First-principles data

- cubic ZrCoP (No. 216): WC electron band mass 2.60 m₀
- rock-salt ScN (Fm-3m), +1.12% shear strain between [110] and [001]: r²SCAN (remark: without LO-TO splitting) maximum zone-center phonon frequency (no LO-TO splitting) 307 cm^-1; vs expt.: ScN (Fm-3m): highest zone-centre phonon = 340.7 cm⁻¹ (film, spectroscopic ellipsometry)
- MgSnN2 (R-3m): AM05 DOS near E_F (about ±0.2 eV) 0.270 states/eV per atom, average band velocity magnitude at E_F 2.691 10⁵ m/s
- orthorhombic VCo₂NiSi₂ (No. 26): GGA-PBE DOS near E_F (about ±0.4 eV) 0.910 states/eV per atom, spin polarisation in the vicinity of the Fermi level 15.73 %, highest spin moment of any atom 0.897 μ_B
- tungsten diselenide, 2D sheet: revPBE (remark: without LO-TO splitting) maximum zone-center phonon frequency (no LO-TO splitting) 297 cm^-1
- magnesium bromide, 2D sheet: PBE+D3(BJ) reciprocal of the direction-averaged inverse hole effective mass 1.339 m₀
- orthorhombic Nb₂Mo₅ (No. 69), +1% uniaxial strain along [100]: CHGNet 0.3.0 (machine-learned potential) average volume per atom 17 A^3/atom
- titanium nitride iodide, 2D sheet, +4% uniaxial strain along a shortest lattice vector, other dimensions held: MACE-MPA-0 (machine-learned potential) strain-induced change in total energy 11.68 meV per atom, uniaxial stress as force per unit width (positive for tension) 3.924 N/m
- monoclinic ordered Mg₀.₅Zn₀.₅GeO₃ (No. 8): HSE06@PBE calculated energy band gap 3.9 eV
- cubic RuPtMn₂ (No. 216): WC (remark: not the ground state; doubtful) magnetic moment 1.2 μB per atom
- tetragonal ordered FeSe₀.₅Te₀.₅ (No. 99), -3.6% biaxial strain in the (001) plane, other dimensions held: DFT-LDA DOS near E_F (about ±0.2 eV) 0.822 states/eV per atom, average band velocity magnitude at E_F 2.695 10⁵ m/s, spin polarisation in the vicinity of the Fermi level -18.23 %, highest spin moment of any atom 1.716 μ_B, strain-induced change in total energy 35.35 meV per atom, mean in-plane stress (negative in compression) -9.665 GPa
- copper tungsten sulfide, 2D sheet: HSE electron affinity 3.9 eV
- cubic Laves phase Au₂Pb, +3.6% biaxial strain in the (110) plane, other dimensions held: DFT-LDA strain-induced change in total energy 38.28 meV per atom, mean in-plane stress (negative in compression) 7.460 GPa
- rhombohedral LaLuAl₂O₆ (No. 155): DFT-LDA lowest q = 0 optical phonon frequency ν_opt (minus sign if imaginary) -132.5 cm^-1, one-third of the trace of the high-frequency dielectric tensor 4.352, polarization-averaged long-wavelength refractive index 2.086, optical birefringence (extraordinary minus ordinary) -0.041
- tetragonal InBP₂ (No. 115), +4.5% biaxial strain in the (001) plane: r²SCAN cell parameter a 3.755 Å, unit cell dimension c 10.72 Å, crystal density 4.123 g/cm³, ⟨d_NN⟩ 2.270 Å, shortest In–X distance (X in the first shell) 2.481 Å, maximum first-shell bond length around indium 2.507 Å
- Ta2CSi (Pmc21): r2SCAN+SOC (remark: doubtful: it includes the strain energy of another functional's geometry) ΔH_f -0.2 eV per atom
- hexagonal BaPbV₂Se₆ (No. 187), at 4 GPa: GGA-PBE calculated energy band gap 0.0 eV
- rhombohedral TiSi₄C₅ (No. 160): PET-OMat-S (machine-learned potential) C44 77.58 GPa, VRH Poisson's ratio 0.241, polycrystalline longitudinal elastic wave velocity v_l 10.32 km/s, shear sound speed (polycrystalline) 6.031 km/s, elastic Debye temperature θ_D 894.1 K
- orthorhombic TiVO₄ (No. 26), +2% biaxial strain in the (001) plane: GGA-PBE magnetic moment 0.2 μB per atom
- rhombohedral MoReS₄ (No. 160): r2SCAN+D3(BJ) ΔH_f -0.7 eV per atom
- orthorhombic La₃AlO₆ (No. 38): HSE calculated energy band gap 4.5 eV
- CdZn6O7 (Imm2), +2.4% biaxial strain in the (010) plane: GGA-PBEsol (remark: doubtful: the gap is so narrow that the bands may be inverted) reciprocal of the direction-averaged inverse hole effective mass 0.181 m₀
- cubic LiAg₂Sb (No. 225): r²SCAN (remark: without LO-TO splitting) maximum zone-center phonon frequency (no LO-TO splitting) 228 cm^-1
- monoclinic CdZn₃SO₃ (No. 6), +0.75% biaxial strain in the (001) plane: PET-OMat-S (machine-learned potential) average volume per atom 16 A^3/atom
- trigonal ordered CdS₀.₇₅Se₀.₂₅ (No. 156): GGA-PBE average volume per atom 27 A^3/atom
- rutile stannic oxide (No. 136), -1.5% biaxial strain in the (001) plane: GGA-PBE average volume per atom 12 A^3/atom; vs expt.: unstrained SnO2 (P42/mnm): volume = 11.97 Å³/atom (diffraction)
- monoclinic ordered W₀.₇₅Mo₀.₂₅Ge₀.₅Si₁.₅ (No. 12): GGA-PBE cell parameter a 8.605 Å, unit-cell parameter b 3.256 Å, unit cell dimension c 12.62 Å, crystal density 9.440 g/cm³, ⟨d_NN⟩ 2.625 Å, lattice parameter β (conventional cell) 106.9 deg
- monoclinic GeSiN₂O (No. 8), -3.6% biaxial strain in the (001) plane: GGA-PBEsol cell parameter a 9.827 Å, unit-cell parameter b 2.877 Å, unit cell dimension c 4.831 Å, crystal density 3.935 g/cm³, ⟨d_NN⟩ 1.695 Å, maximum first-shell bond length around germanium 1.831 Å
- CdTiCl6, sheet, +0.8% biaxial strain in its plane: PET-OMat-S (machine-learned potential) strain-induced change in total energy 0.426 meV per atom, avg. in-plane σ_2D (tension > 0) 0.180 N/m
- Sn2AsBr (Pmn21), -2% biaxial strain in the (010) plane: rev-vdW-DF2 strain-induced change in total energy 4.275 meV per atom, mean in-plane stress (negative in compression) -1.137 GPa
- orthorhombic ordered AlTa₀.₅Nb₀.₅O₄ (No. 44): GGA-PBEsol crystal density 6.117 g/cm³, ⟨d_NN⟩ 1.902 Å, cell parameter a 6.466 Å, unit-cell parameter b 6.475 Å, unit cell dimension c 5.911 Å, average nearest-neighbor distance at the 6-coordinate Al site 1.929 Å
- Ti2MoCu3 (P3m1): EAM (force field) (remark: doubtful: it relaxed to a cell whose proportions differ from the given one's by over 8%) bulk modulus B 100 GPa